{"formula": "C15 ZrCo₂", "lab value": "volume 13.89 Å³/atom (diffraction)", "xc": "r2SCAN meta-GGA", "mean atomic volume [Å³ per atom]": 13.3}